Calculated properties

ferrous dititanate (Cmcm)
functional: PBEsol
volume per atom: 11.3 Å³ per atom
experiment: volume = 11.62 Å³/atom (diffraction)

tantalum dihydride(111) surface (Fm-3m), d_slab = 5.2 Å
functional: r2SCAN+SOC
electronic DOS in a window of about ±0.2 eV centered on the Fermi energy: 0.516 states/eV per atom

Al5CoMn4 (P4/mmm)
functional: PBEsol
electronic DOS in a window of about ±0.2 eV centered on the Fermi energy: 0.467 states/eV per atom
spin polarization P close to the Fermi level: -27.37 %
Hill-averaged shear modulus G_H: 95.82 GPa
E_VRH: 237.5 GPa
second-order elastic constant C11: 309.6 GPa
second-order elastic constant C12: 64.05 GPa

RuMgAs (Pnma)
functional: LDA
electronic DOS in a window of about ±0.4 eV centered on the Fermi energy: 0.454 states/eV per atom

Zr2TiNi9 (P4/mmm), neutral Zr-on-Ni antisite (site 3 of 4), 48-atom cell
functional: PBEsol
remark: doubtful: the average over energy may be far from the value at the Fermi level itself, and can even change the other way
electronic DOS in a window of about ±0.4 eV centered on the Fermi energy: 0.337 states/eV per atom

ruthenium dinitride (Pnnm), Cu substitutional on Ru (Cu_Ru), site fraction 1/8
functional: r2SCAN+SOC
remark: doubtful: it includes the strain energy of another functional's geometry
substitution energy E_sub: 0.85 eV

elpasolite BiNaCs2F6, neutral Cs vacancy (V_Cs), 30-atom supercell
functional: HSE06
calculated widest gap in the density of states around E_F: 5.719 eV
calculated gap between the highest occupied and lowest unoccupied levels: 0.000 eV
total spin magnetic moment of the cell: 1 Bohr magnetons
maximum local spin moment: 0.105 Bohr magnetons

MoAl2O6 (P4_2/mnm)
functional: PBEsol
remark: doubtful
static ε_r: 24.0

Bi2MnSr (C2), neutral Mn vacancy (V_Mn) (site 1 of 2), 32-atom supercell
functional: PBEsol
remark: doubtful: the moment doesn't fit the electron count, so bands are partly filled on this k-mesh
total spin magnetic moment of the cell: 3.381 Bohr magnetons
maximum local spin moment: 3.818 Bohr magnetons

Cr7V6 (R-3m), Zr substitutional on vanadium (Zr_V) (15-fold site), site fraction 1/24
functional: PBEsol
electronic DOS in a window of about ±0.4 eV centered on the Fermi energy: 1.074 states/eV per atom

Cd7S4Se2Te (R3m)
functional: HSE06
calculated widest gap in the density of states around E_F: 0.641 eV
calculated gap between the highest occupied and lowest unoccupied levels: 0.641 eV

Al2La6O (Fm-3m), neutral Al vacancy (V_Al), 36-atom supercell
functional: PBEsol
electronic DOS in a window of about ±0.4 eV centered on the Fermi energy: 1.177 states/eV per atom

InCrS3, neutral In vacancy in a sheet, 20-atom cell
functional: HISS
remark: doubtful
ionization potential: 7.44 eV

FeBaTeO6(11-20) surface (P312), d_slab = 5.1 Å
functional: r2SCAN
ionization potential: 6.95 eV

Al10GaInN10As2 (P1)
functional: r2SCAN
average bond length from In to its 4 closest atoms: 2.209 Å

VHfO4, (001)-cut slab, ~10 Å slab cut parallel to {110} of the tetragonal parent structure, with S occupying the outermost O sites
functional: HISS
remark: doubtful: the k-mesh, or the interpolation on it, may be too coarse
net spin moment: 0.21 μB/atom

AgBGeO4(100) surface (I-4), d_slab = 9.7 Å
functional: HLE17
ionization potential: 6.82 eV

MnHfAs2O8 (I-4m2), neutral As vacancy (site 2 of 2), 36-atom cell, from the pure elements
functional: r2SCAN+rVV10
remark: not the ground state; doubtful
E_f: 8.12 eV

In8RhLa2 (Cmmm), Pb substitutional on In (Pb_In) (site 1 of 3), site fraction 1/24
functional: r2SCAN
cell parameter a: 6.686 Å
unit cell dimension b: 6.712 Å
length of lattice vector c: 12.41 Å
average bond length at the dopant site (12 nearest neighbors): 3.396 Å
volumetric strain based on volume per atom: 0.466 %

In2AlGa2P3S3 (Pmm2)
functional: PBEsol
remark: doubtful
mean high-frequency relative permittivity: 7.895
polarization-averaged long-wavelength refractive index: 2.810

CsCl2(110) surface (I4/mmm), d_slab = 10.0 Å
functional: HSE06
electron affinity χ: 2.71 eV

BiSnAu2In (C2/m)
functional: r2SCAN
frequency of the lowest Γ-point optical mode (negative values denote imaginary frequencies): 11.89 cm^-1

tavorite CoLiSO4F
functional: r2SCAN+rVV10
maximum local spin moment: 2.669 Bohr magnetons

Zr3GeO8 (I-42m), Pt substitutional on Ge (Pt_Ge), site fraction 1/4
functional: HSE06
cell parameter a: 5.028 Å
length of lattice vector c: 10.45 Å
average bond length at the dopant site (4 nearest neighbors): 1.963 Å
volumetric strain based on volume per atom: 0.970 %